Formula & Space group & System & Functional & Remark & Result & measured \\
\hline
Cd2Sn2ZnSe5 & R3m & at 3 GPa & r²SCAN & - & N(E) within ~0.2 eV of E_F 0.079 states/eV per atom & - \\
W3Au & Pm-3n & -0.8% uniaxial strain along [111] & HSE & - & ΔE vs. the undeformed cell -0.483 meV/atom; tension-positive uniaxial stress 0.899 GPa & - \\
orthorhombic SrCa₄Bi₂O₂ & Pmm2 & - & TPSSh & - & calculated band gap E_g 1.1 eV & - \\
SeO2 & P212121 & - & HSE06+BSE & - & binding energy E_b of the lowest-energy direct exciton 1.092 eV; excitation energy of the lowest-lying bright excitonic state 3.869 eV; RI at 589 nm (incl. excitons) 2.177 & SeO2 (P42/mbc): refractive index 1.76 (at 589 nm) \\
tetragonal CSe₂ & P4₂/mnm & P = 1.5 GPa & r²SCAN+D4 & - & atomic volume 26 Å³ per atom & - \\
rhombohedral CuLuTe₂ & R3̄m & - & vdW-DF-cx & doubtful: the gap is so narrow that the bands may be inverted & electron effective mass m* 0.22 m_0 & - \\
monoclinic Cd₂SnGeP₃As & Pm & - & MACE-MPA-0 (machine-learned potential) & - & G_VRH 14.45 GPa; E_VRH 39.76 GPa; ω_max(Γ) of the simulation cell 328.3 1/cm; relative energy E_rel (reference: P1 ordering) 56.96 meV/atom; Poisson's ratio (Voigt–Reuss–Hill average) 0.376; polycrystalline longitudinal sound velocity 3.943 km/s & - \\
Pb3ZrHf2O9 & Cm & on the lattice of Pb3ZrTi2O9 & GGA-PBEsol & - & electron effective mass m* 0.30 m_0 & - \\
rock-salt ScN & Fm-3m & -0.75% biaxial strain in the (110) plane & OFR2 & - & N(E) within ~0.2 eV of E_F 0.016 states/eV per atom; ΔE vs. the undeformed cell 2.175 meV/atom; mean biaxial stress (tension positive) -3.797 GPa & - \\
monoclinic Be₂ZnHg₅S₈ & C2 & - & GGA-PBEsol & - & electron effective mass m* 0.10 m_0 & - \\
orthorhombic Al₅GaP₅As & Pmm2 & sheared by +2.25% between the [001] and [010] axes & LDA & - & calculated minimum vertical band gap 1.316 eV & - \\
RuNiSi & P4/nmm & - & rMS-RPBEl & - & net magnetic moment μ 0.5 μ_B/atom & - \\
tetragonal Ba₂MnZn₂As₂O₂ & I4/mmm & AFM, alternating (001) planes & GGA-PBEsol & - & calculated band gap E_g 0.0 eV & - \\
monoclinic SnTiBr₆ & C2/m & - & rev-vdW-DF2 & - & lowest zone-centre optic mode frequency (negative when imaginary) -25.11 1/cm & - \\
tetragonal Co₂PdNi₄ & I4mm & - & rMS-RPBEl & - & calculated band gap E_g 0.0 eV & - \\
monoclinic SnV₂Te₄ & C2/m & - & PET-OMat-S (machine-learned potential) & - & K_0 33 GPa & - \\
triclinic C₄H₅I₃O₃ & P1̄ & P = 6 GPa & rVV10 & - & calculated minimum vertical band gap 1.340 eV & - \\
KBaP & F-43m & -1.2% biaxial strain in the (110) plane & HSE & - & electron effective mass m* 0.27 m_0 & - \\
cubic Nb₂MoIr & Fm3̄m & - & GGA-PBEsol & - & lowest zone-centre optic mode frequency (negative when imaginary) 143.6 1/cm & - \\
Cd2Zn3Ga3 & R32 & - & GGA-PBEsol & without LO-TO splitting & highest Γ-point phonon frequency 202 1/cm & - \\
rhombohedral Ti₃NbC₂N₂ & R3̄m & P = 9 GPa & SOGGA & - & N(E) within ~0.2 eV of E_F 0.344 states/eV per atom & - \\
MnFe8Pt3Pd4 & P4mm & - & r²SCAN & - & N(E) within ~0.4 eV of E_F 0.610 states/eV per atom; spin polarisation in the vicinity of the Fermi level -55.47 %; G_VRH 77.53 GPa; E_VRH 203.7 GPa; elastic tensor component C11 333.5 GPa; elastic tensor component C12 77.26 GPa & - \\
rhombohedral CdTe & R3̄m & - & rev-vdW-DF2 & - & atomic volume 33 Å³ per atom & CdTe (F-43m): volume 34.01 Å³/atom (diffraction) \\
Zn6NAsBi2 & Fm-3m & - & LDA & - & N(E) within ~0.2 eV of E_F 0.461 states/eV per atom & - \\
rhombohedral Er₂TeS & R3̄m & - & GGA-PBEsol & doubtful & formation energy from the elements -1.9 eV atom⁻¹ & - \\
rhombohedral Pb₄N₂HBr & R3̄m & - & SevenNet-l3i5 (machine-learned potential) & - & atomic volume 21 Å³ per atom & - \\
orthorhombic Y₃AgPd₂Si₂Ge & Amm2 & - & r²SCAN & - & calculated band gap E_g 0.0 eV & - \\
tetragonal PtCo₂PdNi₄ & P4̄m2 & - & SevenNet-l3i5 (machine-learned potential) & - & G_VRH 78.43 GPa; E_VRH 208.7 GPa; elastic tensor component C11 268.5 GPa; elastic tensor component C12 187.4 GPa; elastic tensor component C13 165.1 GPa; elastic tensor component C33 277.9 GPa & - \\
trigonal Au₇Zn₂ & P3̄1m & - & r²SCAN & - & atomic volume 17 Å³ per atom & - \\
Pt5LiAg2 & I4/mmm & - & vdW-DF3-opt2 & - & N(E) within ~0.2 eV of E_F 0.633 states/eV per atom & - \\
rhombohedral Mg₂In₃GaO₈ & R3̄m & - & r²SCAN0 & - & calculated band gap E_g 4.9 eV & - \\
SrRu2O6 & P-31m & - & r²SCAN & - & formation energy from the elements -1.6 eV atom⁻¹ & - \\